First-principles data

| Compound | Space group | System | Functional | Remark | Result | measured |
|---|---|---|---|---|---|---|
| Pd2YAs2 | P-3m1 | at the lattice parameters of YCu2As2 | DFT-PBEsol | - | calculated band gap 0.00 eV | - |
| Al2CuZnPd4 | Cmmm | - | hybrid DFT (HSE06) | - | electronic DOS in a window of about ±0.4 eV centered on the Fermi energy 0.272 states/eV per atom; Γ-point frequency of the computational cell's topmost phonon branch 286.6 cm-1; mixing enthalpy with respect to I4/mmm Pd2CuAl and I4/mmm Pd2ZnAl 5.547 meV/atom | - |
| Ga2In2PSbAsN | Pm | - | PET-OMat-S (machine-learned potential) | - | formation energy per atom -0.06 eV/atom | - |
| Al4P3N | P-43m | - | DFT (r2SCAN) | - | m_h* (harmonic average over directions) 0.418 m0; Γ-point frequency of the computational cell's topmost phonon branch 520.2 cm-1; mixing enthalpy with respect to F-43m AlP and F-43m AlN 192.5 meV/atom | - |
| 1T-SnSe2 | P-3m1 | - | DD-r2SCANH | - | calculated band gap 1.59 eV | band gap 1.0 eV |
| GaInAu2Te4 | I-4 | at 8 GPa | HSEsol | - | mean atomic volume 27.5 Å³/atom | - |
| Hf4GeSi | I422 | - | DFT-PBEsol | - | electronic DOS in a window of about ±0.4 eV centered on the Fermi energy 0.477 states/eV per atom | - |
| Ni2FeTe4 | C2/m | at 7.5 GPa | PBEsol+DMFT | - | largest long-lived d-shell local moment in the paramagnetic state 0.432 Bohr magnetons; largest equal-time local magnetic moment of any d shell 1.690 Bohr magnetons; mass enhancement factor 1.352 | - |
| Mo2W2Ta | I4/mmm | - | DFT-PBEsol | - | K_0 282 GPa | - |
| TiZrHf2O8 | Imm2 | - | hybrid DFT (HSE06) | - | calculated smallest direct gap 4.328 eV | - |
| CuGeP2 | I-42d | -1% biaxial strain in the (001) plane | TASK | - | electronic DOS in a window of about ±0.2 eV centered on the Fermi energy 0.467 states/eV per atom | - |
| In3NP2 | P3m1 | - | r2SCAN+D3(BJ)+SOC | - | mean atomic volume 21.8 Å³/atom | - |
| ZrAuAgLi2S4 | I222 | - | DFT (LDA) | - | mean atomic volume 20.5 Å³/atom | - |
| CdZnHgMgTe4 | Cm | biaxial ε_∥ = -3%, (010) plane | SevenNet-l3i5 (machine-learned potential) | - | frequency of the lowest Γ-point optical mode (negative values denote imaginary frequencies) 20.14 cm-1 | - |
| TlF | P4/nmm | - | DFT (LDA) | - | mean atomic volume 18.9 Å³/atom | volume 21.91 Å³/atom (diffraction) |
| CuCd4 | I4/mmm | - | hybrid DFT (HSE06) | - | electronic DOS in a window of about ±0.2 eV centered on the Fermi energy 0.275 states/eV per atom | - |
| chalcopyrite CuBS2 | - | uniaxial strain ∥ [110]: -0.5% | DFT (r2SCAN) | - | cell parameter a 4.974 Å; unit cell dimension c 9.067 Å; mass density 4.099 g/cm3; mean nearest-neighbour distance 2.024 Å; d_min(S–first shell) 1.947 Å; d_max from S to its first coordination shell 1.949 Å | unstrained CuBS2 (I-42d): a = 5.044, c = 8.947 Å (powder X-ray diffraction) |
| MgZn2O3 | I-4m2 | -1% biaxial strain in the (001) plane | hybrid DFT (HSE06) | - | calculated smallest direct gap 3.160 eV | MgZn2O3 (alloy, P63mc): band gap 3.99 eV (film, optical transmission) |
| MgSb2O6 | C2/m | - | DFT (LDA) | doubtful | m_h* (harmonic average over directions) 0.997 m0 | - |
| Al2In4P3Sb3 | P3m1 | uniaxial strain ∥ [11-20]: -1.6% | DFT (r2SCAN) | - | mean atomic volume 28.2 Å³/atom | - |
| ZnTe | P6_422 | uniaxial strain ∥ [1-100]: -1.6% | EV93 | - | calculated band gap 0.99 eV | unstrained ZnTe (cubic, F-43m): band gap 2.25 eV (300 K) |
| AgKN2S6 | R3m | - | SOGGA | - | mean atomic volume 19.7 Å³/atom | - |
| Ba2ZrGeO6 | P4/mmm | - | DFT (r2SCAN) | - | formation energy per atom -2.96 eV/atom | - |
| Al2TeSe | C2 | - | DFT (r2SCAN) | - | electronic DOS in a window of about ±0.4 eV centered on the Fermi energy 0.372 states/eV per atom; Γ-point frequency of the computational cell's topmost phonon branch 297.1 cm-1; mixing enthalpy with respect to Fm-3m AlTe and Fm-3m AlSe 16.90 meV/atom | - |
| L10 AuCu | P4/mmm | -0.8% uniaxial strain along [001] | hybrid DFT (HSE06) | doubtful | mean Fermi speed 12.98 10⁵ m/s | - |
| NiAu7 | Fm-3m | - | DFT (r2SCAN) | - | electrical resistivity at 300 K 4.9 μΩ·cm | - |
| Au5Mn | Cmmm | - | DFT (r2SCAN) | - | total magnetic moment per atom 0.75 Bohr magnetons per atom | - |
| stannite-type InMn2CuSe4 | I-42m | - | r2SCAN+rVV10 | - | calculated band gap 1.20 eV | - |
| SrF2 | Pnnm | - | PBEsol+D3(BJ) | - | calculated smallest direct gap 6.362 eV | - |
| Al4PdRu3 | Pmmm | - | r2SCAN+SOC | - | calculated band gap 0.00 eV | - |
| Zn3BeSe2Te2 | Pmm2 | at 3 GPa | hybrid DFT (HSE06) | - | calculated smallest direct gap 2.509 eV | - |
| Y2S2Te | P-3m1 | - | r2SCAN-L | - | formation energy per atom -2.08 eV/atom | - |